First-principles data

At the PET-OMAD-S (machine-learned potential) level, rhombohedral ZnCdSe₂ (R3m) shows an elastic constant C44 of 18.29 GPa, a Poisson's ratio (Hill average) of 0.333, a longitudinal speed of sound in a polycrystal of 3.872 km/s, a transverse speed of sound in a polycrystal of 1.939 km/s and an elastic Debye temperature of 220.9 K. According to PBEsol, half-Heusler BiNiY (remark: without LO-TO splitting) has a highest zone-center phonon frequency of 185 cm-1. At the PBE level, L12 Pd₃Ag shows a formation energy of 0.0 eV/atom. According to Stillinger-Weber (force field), trigonal Zn₂HgS₂Te (P3m1) has a bulk modulus of 85 GPa. At the GW (G₀W₀@PBE) level, ZnSe shows a calculated band gap of 2.1 eV. Experiment gives it a band gap of 2.6 eV (0 K). According to PBEsol, zircon-type ScPO4 (I41/amd) has a formation energy of -3.0 eV/atom. At the LDA level, half-Heusler NiLuSb shows a formation energy of -0.9 eV/atom. According to PBEsol, tetragonal InScN₂ (I-42d) has a mean electron effective mass of 0.45 m_e. At the optB88-vdW level, trigonal ZrHf₂C₃ (P-3m1) shows a density of states within about 0.2 eV of the Fermi level of 0.141 states/eV per atom. According to PBEsol, hexagonal VB₂ (+0.75% uniaxial strain along [11-20]) has a lowest optical phonon at the zone centre (negative if imaginary) of 478.4 cm⁻¹, an electron-phonon coupling constant λ of 0.310 and an electrons' mean free path at 300 K of 9.816 nm. At the PBEsol level, cubic Sn₃Ni₄Hf₄Ge (P-43m) shows a calculated band gap of 0.4 eV. According to r2SCAN, cubic Li₃Sb (+1.8% shear strain between [001] and [110]) has a mean distance to the nearest neighbour of 2.803 Å, a shortest distance from Sb to its first shell of neighbours of 2.802 Å and a longest distance from Sb to its first shell of neighbours of 2.856 Å. At the MACE-MPA-0 (machine-learned potential) level, orthorhombic NbTaCN (Pmm2) shows a volume of 11 Å³/atom. According to PBE0, cubic PtYSb (F-43m) has a calculated band gap of 1.4 eV. Experiment gives PtYSb (F-43m) a band gap of 0.16 eV (high-temperature resistivity). At the PET-OMAD-S (machine-learned potential) level, tetragonal CdKSb (P4/nmm) (remark: without LO-TO splitting) shows a highest zone-center phonon frequency of 143 cm-1. According to PET-OMAD-S (machine-learned potential), Cu3Au-type Pb₃Na has a longitudinal speed of sound in a polycrystal of 2.345 km/s, a transverse speed of sound in a polycrystal of 1.196 km/s and an elastic Debye temperature of 130.5 K. At the PET-OMAD-S (machine-learned potential) level, tetragonal In₂PN (P-4m2) shows a bulk modulus of 91 GPa. At the PBEsol level, rock-salt TiN (Fm-3m) (+2% uniaxial strain along [111], other dimensions held) shows a resistivity from phonons at 300 K (in the basal plane) of 15.55 μΩ cm, a resistivity from phonons at 300 K (along c) of 16.30 μΩ cm, an electron-phonon coupling constant λ of 0.708 and an electrons' mean free path at 300 K of 3.953 nm. Experiment gives unstrained TiN (Fm-3m) a resistivity of 25 μΩ cm (bulk). Experiment gives unstrained TiN (fcc, Fm-3m) a resistivity of 21.7 μΩ cm (293 K). At the LDA level, Hf3ZrNi4Sn4 (P-43m) shows a volume of 18 Å³/atom. At the LDA level, cubic KF (Fm-3m) shows a bulk modulus of 44 GPa. Measurements on KF (Fm-3m) find a bulk modulus of 30.5 GPa (rocksalt, 293 K). At the r2SCAN level, Pd (+2.4% uniaxial strain along [001], other dimensions held) shows a density of states within about 0.2 eV of the Fermi level of 2.103 states/eV per atom, a mean Fermi velocity of 2.844 10⁵ m/s, a Drude plasma energy (mean over directions) of 7.110 eV, a Drude plasma energy (in the basal plane) of 7.105 eV, a Drude plasma energy (along c) of 7.120 eV and a resistivity times mean free path, ρλ (mean over directions) of 4.462 10⁻¹⁶ Ω m². When unstrained Pd (Fm-3m) is measured, the plasma energy is 6.5 eV (crystalline, Drude fit) and the plasma energy is 6.5 eV (crystalline, Drude range up to 0.16 eV, damping 0.16 eV, optical). At the PBEsol level, tetragonal Pt₂Si (I4/mmm) (at 2.5 GPa) shows a density of states within about 0.2 eV of the Fermi level of 0.250 states/eV per atom, a mean Fermi velocity of 10.48 10⁵ m/s, a shear modulus (Hill average) of 70.88 GPa, a Young's modulus (Hill average) of 193.8 GPa, an elastic constant C11 of 329.9 GPa and an elastic constant C12 of 229.3 GPa. At the PBEsol level, antifluorite Rb2S (Fm-3m) (at 2 GPa) shows a lattice constant a of 7.438 Å, a density of 3.277 g/cm³, a mean distance to the nearest neighbour of 3.221 Å, a shortest distance from Rb to its first shell of neighbours of 3.221 Å, a longest distance from Rb to its first shell of neighbours of 3.221 Å and a change in volume of -8.656 %. Experiment gives Rb2S (Fm-3m) at ambient pressure a density of 2.9 g/cm³. Experiment gives Rb2S (antifluorite, Fm-3m) at ambient pressure a = 7.65 Å. According to EAM (force field), tetragonal AlZr (P4/mmm) has a volume of 21 Å³/atom.